Computed values

| formula | space group | functional | remark | ΔE$_f$ [eV atom⁻¹] | experiment |
|---|---|---|---|---|---|
| monoclinic Hf$_4$FeCuP$_2$ | Pm, monoclinic | BEEF-vdW | doubtful: it includes the strain energy of another functional's geometry | -0.76 | - |
| rhombohedral RbUF$_6$ | R-3, rhombohedral | hybrid DFT (HSE06) | - | -3.70 | RbUF6 (C2/m): formation enthalpy -2720 kJ/mol (298.15 K, solution calorimetry) |
| trigonal Mg$_2$Hg$_2$SSe$_3$ | P3m1, trigonal | hybrid DFT (HSE06) | - | -0.85 | - |
| hexagonal Hf$_6$NiGa$_2$ | P-62m, hexagonal | DFT-PBEsol | - | -0.42 | - |
| Hf2Ti2Cu3 | P3m1 | PET-MAD-S 1.6 (machine-learned potential) | - | -0.07 | - |
| hexagonal Mn$_6$NiBi$_2$ | P-62m, hexagonal | PET-OMat-S (machine-learned potential) | not the ground state | 0.35 | - |
| orthorhombic W$_2$AlPt | Pmmm, orthorhombic | DFT-PBEsol | - | -0.15 | - |
| orthorhombic CaFeNiSi$_2$ | F222, orthorhombic | DFT-PBEsol | - | -0.63 | - |
| orthorhombic Zr$_3$SiO | Cmcm, orthorhombic | DFT (r2SCAN) | - | -1.67 | - |
| trigonal Ba$_3$Sr$_2$Nb$_4$O$_{15}$ | P3m1, trigonal | DFT (r2SCAN) | - | -3.25 | - |
| monoclinic La$_4$PdIrSn$_8$ | Cm, monoclinic | vdW-DF-cx | doubtful: it includes the strain energy of another functional's geometry | -0.70 | - |
| orthorhombic MnRuCo$_3$Ni$_3$ | Amm2, orthorhombic | DFT-PBEsol | - | 0.07 | - |
| ZnTiF6 | Fm-3m | DFT (r2SCAN) | - | -3.25 | - |
| MgHg6Se5Te2 | R3m | BLYP+D3(BJ) | doubtful: it includes the strain energy of another functional's geometry | -0.33 | - |
| GaMnRh2 | P4/mmm | DFT-PBEsol | - | -0.47 | - |
| rhombohedral carbon dioxide (CO$_2$) | R-3c, rhombohedral | GAM | doubtful: it includes the strain energy of another functional's geometry | -1.29 | - |